When In₅N₂P₃ (Cm) (-3% equibiaxial strain in (112̄0)) is calculated with DFT-PBEsol, the calculated Eg is 0.00 eV.
We ran DFT-PBE on SrPbTi₂O₆ (P4mm) (at p = 5 GPa) and found that its relative change in volume ΔV/V0 is -5.811 %.
We ran HSE06@PBE on InGaN₂ (Cm) (under uniaxial strain of -1% in the [010] direction) and found that its calculated Eg is 1.32 eV. Experimentally, In0.5Ga0.5N (alloy, wurtzite, P63mc) has a band gap of 1.75 eV (film, 295 K, optical absorption).
When a sheet of GeGaSbSe4 is calculated with HSE06@PBE, the calculated Eg is 0.60 eV.